compound & symmetry & system & experiment & theory & remark & result \\
\hline
tetragonal digallium tritelluride & I41md, #109 & - & Ga2Te3 (α, F-43m): formation enthalpy = -239 kJ/mol, or -0.495 eV/atom & LDA & doubtful: it includes the strain energy of another functional's geometry & formation energy from the elements -0.21 eV per atom \\
Sc2AlCo3 & R-3m & on the lattice of Sc2FeCo3 & - & LDA & - & density of states N(E) averaged over approximately EF ± 0.2 eV 1.390 states/eV per atom \\
Cu3AsS4 & P-43m & - & Cu3AsS4 (Pmn21): volume = 18.27 Å³/atom (diffraction) & MS-B86bl & - & atomic volume 18.5 A^3/atom \\
Ga2SbPAs2 & P3m1 & on the lattice of Ga2AlPAs2 & - & LDA & - & density of states N(E) averaged over approximately EF ± 0.4 eV 0.232 states/eV per atom \\
tetragonal PtGeO2 & P4/nmm, #129 & - & - & r2SCAN+rVV10 & - & density of states N(E) averaged over approximately EF ± 0.2 eV 0.631 states/eV per atom \\
orthorhombic cobalt digermanide & Cmce, #64 & -1% uniaxial deformation along [100] & - & r²SCAN & - & density of states N(E) averaged over approximately EF ± 0.4 eV 0.392 states/eV per atom; ΔE vs. the undeformed cell 0.951 meV atom⁻¹; σ (uniaxial, tension positive) -2.097 GPa \\
orthorhombic ZrFeS2 & Pmma, #51 & - & - & HSE & not the ground state & total magnetic moment per atom 0.76 μ_B/atom \\
ZrTaV4 & Cm & - & - & r2SCAN+SOC & - & density of states N(E) averaged over approximately EF ± 0.4 eV 1.480 states/eV per atom \\